## orthorhombic Hf2 N1 Ta1 in Cmmm
r2SCAN+SOC results
remark: doubtful
average electron speed at the Fermi level: 4.339 10⁵ m/s

## monoclinic ordered BaYAgSTe1.5Se0.5 in Cm
PET-OMAD-S (machine-learned potential) results
S-wave velocity of the polycrystalline material: 2.118 km s⁻¹
θ_D^el: 232.7 K

## rhombohedral Al2 As5 B1 Ga2 in R3m
r2SCAN results
remark: doubtful
κ_L,c(300 K): 13.54 W m⁻¹ K⁻¹

## orthorhombic Pt1 Ta1 in Pmma
HSE06 results
volume: 16.1 A^3/atom

## cubic barium aluminum niobate in Fm-3m, uniaxially strained by +2.4% along [111]
PBEsol results
volume: 12.7 A^3/atom

## rhombohedral magnesium thioaluminate in R-3m
LDA results
volume: 19.8 A^3/atom
experiment: MgAl2S4 (Pnma): volume 19.10 Å³/atom (diffraction)

## cubic H1 Rb3 Te1 in Pm-3m
HSE12 results
computed band gap: 3.72 eV

## ZrGeC2 in P3m1
LDA results
volume: 14.0 A^3/atom

## orthorhombic Au1 Br3 Cs4 in Cmmm
PBEsol results
modulus of rigidity (Hill average): 5.41 GPa
modulus of elasticity (Hill average): 14.09 GPa
ν_H: 0.301
longitudinal wave velocity of the polycrystalline aggregate: 2.093 km s⁻¹
S-wave velocity of the polycrystalline material: 1.116 km s⁻¹
θ_D^el: 103.4 K

## orthorhombic Al2 Co1 Cu1 in Pmc2_1
optB88-vdW results
density of states within about 0.2 eV of the Fermi energy: 0.443 states/eV per atom

## orthorhombic C1 Si3 in Imm2, (001)-plane biaxial strain: -3%
LDA results
volume: 13.8 A^3/atom

## VB4 in Immm
PBEsol results
formation energy from the elements: -0.34 eV atom⁻¹

## orthorhombic Al5 Bi3 Se3 in Pmm2
HSE12s+SOC results
volume: 30.0 A^3/atom

## trigonal Ca1 In1 P1 in P3m1
PBEsol results
hole effective mass m_h* harmonically averaged over directions: 0.264 m_0
modulus of rigidity (Hill average): 27.88 GPa
modulus of elasticity (Hill average): 69.40 GPa
elastic modulus C11: 95.60 GPa
elastic modulus C12: 27.75 GPa

## chalcopyrite CuBSe2, (100)-plane biaxial strain: -4.5%
HSE06 results
unit-cell parameter c: 9.148 angstrom
mass density: 5.966 g/cm3
average nearest-neighbor distance ⟨d_NN⟩: 2.127 angstrom
minimum first-shell coordination distance d_min of Se: 2.033 angstrom
largest Se–ligand distance in the first coordination shell: 2.063 angstrom
ε_zz (z normal to the (100) plane): 4.417 %

## monoclinic Cl2 F1 O1 P1 in P2_1/c, pressure: 2 GPa
MACE-MPA-0+D3(BJ) (machine-learned potential) results
volume: 19.4 A^3/atom